According to DFT-r2SCAN, Sc₅Cu₂ [#15] has a shear modulus G of 28 GPa and a Young modulus of 73 GPa.
At the DFT-r2SCAN level, LuVO3 [Pnma] shows a magnetic moment per atom of 0.40 μ_B/atom.
At the r²SCAN+U level, Co₂AlO₄ [#74] shows a bulk modulus K of 212 GPa.
According to DFT-r2SCAN, ScZr2Si2 [P4/mbm] has a shear modulus G of 90 GPa and a Young modulus of 218 GPa.
According to DFT-PBEsol, Zr₂Ir [#140] has a formation energy of -0.67 eV/atom.
According to DFT-r2SCAN, Tl2MgSiTe4 [I-42m] has a calculated electronic band gap of 1.01 eV.
According to DFT-r2SCAN, the (010) surface of V12Ga3Ge [Pmmm] has a surface formation energy of 2.23 J m⁻².
According to DFT-r2SCAN, the (012) MnP-type PdSi surface has a WF of 4.65 eV.
According to a fit to the RPA's screening (on r²SCAN's bands), Ca2PI [R-3m] has a reciprocal screening length of 1.19 Å⁻¹.
According to DFT-r2SCAN, pyrochlore Pr₂Hf₂O₇ (remark: 4f moments left out) has a magnetic moment per atom of 0.00 μ_B/atom.
According to DFT-r2SCAN, CaY2S4 [Pnma] has an electronic dielectric permittivity εel (r2SCAN meta-GGA) of 5.54.
According to DFT-HSE06, BaGa2SiSe6 [P1] has a calculated smallest direct band-gap energy Eg,dir of 3.21 eV. In the lab, BaGa2SiSe6 (alloy, R3) shows a band gap of 2.88 eV.
According to DFT-r2SCAN, Hf₂CoCuSn₂ [#115] has a bulk modulus K of 131 GPa.
According to r²SCAN+rVV10, BiSc6Te5 [C2/m] has a crystallographic density Dx of 6.08 g/cm3, an E_compound − E_competing phases of 63 meV/atom, a cohesive energy per atom of 4.58 eV/atom and a total density of states (TDOS) at EF of 0.67 per eV per atom.
At the DFT-r2SCAN level, Fe₄Ir [#166] shows a crystallographic density Dx of 11.06 g/cm3, an E_compound − E_competing phases of 5 meV/atom, a cohesive energy per atom of 5.28 eV/atom and a total density of states (TDOS) at EF of 0.36 per eV per atom.
According to the study of doping limits (r²SCAN+rVV10, against HSE06's band edges), zinc blende MgTe has an n-type doping limit below the CBM of -0.04 eV, a VBM-referenced Fermi energy at the hole-doping limit of 0.31 eV and a doping limit (lesser of n-type and p-type) of -0.04 eV.
According to HSEsol, Cd₅BeSe₆ [#5] (ISPIN = 1) has an average volume per atom of 25.6 Å³/atom.
According to r²SCAN+U, columbite-type ZnV₂O₆ has a magnetic moment per atom of 0.00 μ_B/atom.
According to the study of adsorption in BEEF-vdW (on RPBE's structures), the (110) surface of half-Heusler TiPdSn [F-43m] (slab: large) has a BEEF-vdW ensemble spread in ΔE_ads(NH₃) of 0.15 eV.
According to r²SCAN+rVV10, the (114) TiPt₂Cu surface [#139] has a surface formation energy of 2.62 J m⁻².
At the r²SCAN+rVV10 level, Li₄Pd₂Sn [#166] shows a formation energy of -0.42 eV/atom.
At the the study of doping limits (r²SCAN+rVV10, against HSE06's band edges) level, BaSnS2 [P21/c] shows an n-type doping limit below the CBM of 0.45 eV.
At the rev-vdW-DF2 level, TlBiO₃ [#161] shows a crystallographic density Dx of 9.75 g/cm3 and an E_compound − E_competing phases of 18 meV/atom.
At the DFT-HSE06 level, ZnGaAsS [R3m] shows a calculated electronic band gap of 1.98 eV.